Simulation summary

formula	space group	theory	result	experimental value
CrMg14CaO16	Pmmm, orthorhombic	r2SCAN+U	onset of opposite-spin states below the top of the valence band 4.01 eV; width of the fully spin-polarized energy window above the CBM 0.43 eV	-
LiNaSeO4	I-4, tetragonal	r2SCAN shifted to the HSE06 gap	absorption threshold for vertical transitions at α = 1 μm⁻¹ 6.83 eV; computed excess of the optical onset over the energy gap 0.66 eV; absorption threshold for vertical transitions at α = 10 μm⁻¹ 7.19 eV; optical absorption coefficient for vertical transitions at a wavelength of 589 nm 0.00 per μm; ideal PCE at 0.5 μm absorber thickness (direct transitions only) 0.0 %	-
phosphorus(III) oxide	P2_1/c, monoclinic	r2SCAN+rVV10	average partial charge on phosphorus by Bader partitioning 2.34 e; average partial charge on oxygen by Bader partitioning -1.56 e	-
Ta3Rh2Pt3	Immm	r2SCAN	reflectance dip wavelength 700 nm; reflectivity at the dip 55 %	-
InMnF3	Pm-3m, cubic	r2SCAN+U shifted to the HSE06 gap	long-wavelength index of refraction 1.88; optical dielectric constant 3.53; index of refraction n for 589 nm light 1.95; Abbe number Vd 18; absorption threshold for vertical transitions at α = 1 μm⁻¹ 4.16 eV; computed excess of the optical onset over the energy gap 0.21 eV	-
Y2CeCs3Te6	C2/m, monoclinic	r2SCAN+rVV10	yttrium electric field gradient (Vzz) 0.41 ×10²¹ V/m²; (Vxx − Vyy)/Vzz at the Y site 0.24	-
PaYSr2N4	P2/m, monoclinic	r2SCAN	hole effective mass at 17° from the a axis 0.56 m_0; m*h,b 1.1 m_0; mh at 17° to the (001) plane normal 1.6 m_0	-
TaRb3TeSe3	R3m, rhombohedral	r2SCAN+rVV10	average partial charge on rubidium by Bader partitioning 0.80 e; average partial charge on tantalum by Bader partitioning 1.77 e; average partial charge on tellurium by Bader partitioning -1.07 e; average partial charge on selenium by Bader partitioning -1.04 e	-
C14H26MgO20S2	P-1, triclinic	HSE06	computed minimum direct energy gap 4.01 eV; computed band gap including spin-orbit coupling 4.01 eV	-
LiPN2	P4_32_12, tetragonal	r2SCAN	V/N 9.4 Å³/atom	LiPN2 (I-42d): volume 9.31 Å³/atom (diffraction)
NiSr4Sb3O12	Im-3m, cubic	HSE06	computed bandgap 0.00 eV	-
Ti2Ni-type CoHf2	-	r2SCAN	L* value 79; CIELAB red-green coordinate a* 1; b* (CIELAB color) 0.00; C* (CIELAB color) 1	-